Calculated properties

Measurements on Hg2GeTe4 (I-4) find a thermal conductivity of 1 W/(m K) (polycrystal, 323 K, less the electrons' part). With Boltzmann equation in r2SCAN, we obtain for Hg2GeTe4 [I-4, #82] (temperature: 300) an average lattice thermal conductivity at 300 K from the Boltzmann transport equation with r2SCAN of 1.05 W/m·K, a lattice thermal conductivity along the least conductive direction at 300 K (BTE, r2SCAN) of 0.81 W/m·K, an anisotropy factor κ_lat(max)/κ_lat(min) at T = 300 K from the BTE with the r2SCAN meta-GGA of 1.46, a mean ratio of phonon line width to phonon frequency at 300 K (DFT-BTE, r2SCAN) of 2.93 % and a relative coherence contribution to the lattice thermal conductivity at 300 K (BTE, r2SCAN) of 4.88 %.